DFT results

Q: What does HSE06 give for a sheet of Hf3S5Se?
A: The electron affinity is 4.85 eV.

Task: estimate the HSE06@PBE result for the (100) Ta$_{2}$O$_{5}$ surface (space group Pmmn, no. 59) (t$_{film}$ = 9.7 Å).
Answer: electron affinity 3.19 eV
In the lab, Ta2O5 (phase not stated) shows an electron affinity of 3.3 eV.

Task: estimate the PBE result for a slab model of the (010) surface of BaSnS$_{2}$ (approx. thickness 12 Å, Pb instead of the outermost Ba).
Answer: electron affinity 3.10 eV

Q: What does PBE+D3 give for the (001) surface of theta-Al2O3 (space group C2/m) (21.7 Å film)?
A: The electron affinity is 3.46 eV.
Measurements on Al2O3 (phase not stated) find an electron affinity of 1.35 eV.

Task: estimate the PBE result for the (11$\bar{2}$0) ordered Sc$_{0.5}$Ga$_{0.5}$N surface (space group P3m1, no. 156) (t$_{film}$ = 8.5 Å).
Answer: electron affinity 2.58 eV

Task: estimate the HSE03 result for the (11-20) surface of InGaAs2 (space group P3m1) (8.4 Å film).
Answer: electron affinity 3.81 eV

Q: What does PBE give for the (101) Zn$_{2}$GeS$_{4}$ surface (space group I$\bar{4}$2m, no. 121) (t$_{film}$ = 4.7 Å)?
A: The electron affinity is 3.40 eV.

Task: estimate the PBE0@PBE result for the (110) zinc-blende GaP surface (t$_{film}$ = 11.5 Å).
Answer: electron affinity 3.69 eV
In the lab, it shows an electron affinity of 3.45 eV (single crystal, (110) face, cleaved surface, approximate preliminary value, photoemission).

Task: estimate the HSEsol result for a 2D slab of CoCl$_{2}$ (space group P$\bar{3}$m1, no. 164) (number of layers: 2).
Answer: electron affinity 4.18 eV

Task: estimate the PBE+D3(BJ) result for a 2D slab of MoSSe (space group Pm, no. 6) (1-layer) (remark: doubtful).
Answer: electron affinity 4.30 eV

Q: What does PBEsol give for the (11$\bar{2}$0) BAlAsSb surface (space group R3m, no. 160) (t$_{film}$ = 5.8 Å)?
A: The electron affinity is 4.17 eV.

Q: What does PBEsol give for the (111) PtS$_{2}$ surface (space group Pa$\bar{3}$, no. 205) (t$_{film}$ = 10.1 Å)?
A: The electron affinity is 5.89 eV.

Task: estimate the HSE06@PBE result for the (11$\bar{2}$0) hexagonal CdTe surface (t$_{film}$ = 11.7 Å).
Answer: electron affinity 3.76 eV
When CdTe (F-43m) is measured, the electron affinity is 4.28 eV.

Task: estimate the PBE result for the (100) HInO$_{2}$ surface (space group Pmn2$_{1}$, no. 31) (t$_{film}$ = 16.7 Å).
Answer: electron affinity 4.88 eV

Q: What does PW91 give for the (001) surface of Ag2CO3 (space group P21/m) (15.0 Å film)?
A: The electron affinity is 5.35 eV.

Q: What does HSE06@PBE give for the (11$\bar{2}$0) InGaAlP$_{3}$ surface (space group P3m1, no. 156) (t$_{film}$ = 6.0 Å)?
A: The electron affinity is 4.62 eV.

Task: estimate the LDA result for the (11-20) surface of GaAlNAs (space group R3m) (7.0 Å film).
Answer: electron affinity 4.28 eV

Q: What does PBEsol give for the (110) surface of NaAgO (space group I4/mmm) (6.6 Å film)?
A: The electron affinity is 2.43 eV.

Task: estimate the PBE result for the (11$\bar{2}$0) LiYNCl surface (space group R3m, no. 160) (t$_{film}$ = 3.5 Å).
Answer: electron affinity 1.78 eV

Task: estimate the rev-vdW-DF2 result for a 2D slab of SnPtSe$_{4}$ (space group P2$_{1}$/m, no. 11) (number of layers: 2).
Answer: electron affinity 4.93 eV

Q: What does PBE give for the (100) ordered Ga$_{0.5}$Al$_{0.5}$As surface (space group Pmn2$_{1}$, no. 31) (t$_{film}$ = 8.1 Å)?
A: The electron affinity is 4.05 eV.

Task: estimate the optB88-vdW result for the (010) surface of Sc2In2AlN5 (space group Imm2) (6.8 Å film).
Answer: electron affinity 3.45 eV

Task: estimate the PBE result for the (001) gamma-SnF$_{2}$ surface (space group P4$_{1}$2$_{1}$2, no. 92) (t$_{film}$ = 10.3 Å).
Answer: electron affinity 2.50 eV

Q: What does PBE give for the (11$\bar{2}$0) In$_{2}$AlSb$_{2}$As surface (space group P3m1, no. 156) (t$_{film}$ = 4.4 Å)?
A: The electron affinity is 3.55 eV.